Cd2GeSiAs4 (I-4), at 6 GPa
functional: DFT (PBEsol)
volume: 22.5 Å³/atom

BaSnTe (P-6m2)
functional: N12
volume: 34.1 Å³/atom

LaZnGa (Imm2)
functional: r2SCAN+D3(BJ)+SOC
volume: 22.0 Å³/atom

Ga3AlPAs3 (R3m), -1.2% equibiaxial strain in (11-20)
functional: r2SCAN+rVV10
volume: 21.6 Å³/atom

Sr4CdAg3In4 (Pm)
functional: SevenNet-0 (machine-learned potential)
volume: 28.7 Å³/atom

Sr3La3AlGa2Si3 (C2)
functional: DFT (PBEsol)
volume: 27.1 Å³/atom

RbIn2IBr2 (I4/mmm)
functional: r2SCAN meta-GGA
volume: 41.3 Å³/atom

WNb4 (P-1)
functional: DFT (PBEsol)
volume: 17.1 Å³/atom

Mg4As2O (I4/mmm)
functional: r2SCANh
volume: 16.4 Å³/atom

TeAsCl (P6_3mc), uniaxial [1-100] strain of -1.2%
functional: r2SCAN+D3(BJ)
volume: 26.6 Å³/atom

Hf2TaIr (P4/mmm)
functional: optPBE-vdW
volume: 18.9 Å³/atom

CaZn (Cmcm)
functional: HSE06 hybrid DFT
volume: 27.2 Å³/atom

VWSe3Te (P3m1)
functional: r2SCAN+rVV10
volume: 21.8 Å³/atom

hexagonal Pd2Ge, +3% equibiaxial strain in (0001)
functional: r2SCAN meta-GGA
volume: 15.1 Å³/atom

PtCoO2 delafossite, +1.2% equibiaxial strain in (0001)
functional: vdW-DF-cx
volume: 10.4 Å³/atom

Zr4C3P (Pm-3m)
functional: LAK
volume: 14.8 Å³/atom

Rb2MnCl5Br (I4mm)
functional: r2SCAN meta-GGA
volume: 27.9 Å³/atom

Y2CS (R3m), -2.25% equibiaxial strain in (11-20)
functional: r2SCAN meta-GGA
volume: 18.6 Å³/atom

Cd3Pt4Hg (I4/mmm)
functional: HSE12
volume: 17.1 Å³/atom

Bi4Sb2S3 (P-3m1)
functional: optB88-vdW
volume: 29.9 Å³/atom

Ag2CuTaTe4 (P-42m), at 3 GPa
functional: HSE06 hybrid DFT
volume: 28.3 Å³/atom

Sr6Ca2N4Se (R3m)
functional: DFT (PBEsol)
volume: 26.0 Å³/atom

AgAl3As2Se2 (P-4m2)
functional: PET-OMAD-S (machine-learned potential)
volume: 23.5 Å³/atom

Ga3Al2N2Sb3 (R3m)
functional: DFT (PBEsol)
volume: 21.1 Å³/atom

TiWSi (Pnma)
functional: DFT (PBEsol)
volume: 14.9 Å³/atom

CdI2-type SiS2 (P-3m1), uniaxial [11-20] strain of -1%
functional: optB88-vdW
volume: 18.4 Å³/atom
measured: unstrained SiS2 (I-42d): volume = 21.34 Å³/atom (diffraction)

SnPbSi2O8 (Cmm2)
functional: r2SCAN meta-GGA
volume: 10.2 Å³/atom

Pb3SnS4 (C2/m), -0.75% equibiaxial strain in (001)
functional: r2SCAN meta-GGA
volume: 25.9 Å³/atom

V2IrRh5 (I4/mmm)
functional: HSE06 hybrid DFT
volume: 13.3 Å³/atom

Pb4SSe2Te (R3m), at 2 GPa
functional: SevenNet-0 (machine-learned potential)
volume: 29.3 Å³/atom

In2Al2P3Sb (R3m)
functional: r2SCAN+SOC
volume: 25.2 Å³/atom

Mg7Sn (Fm-3m)
functional: r2SCAN meta-GGA
volume: 22.6 Å³/atom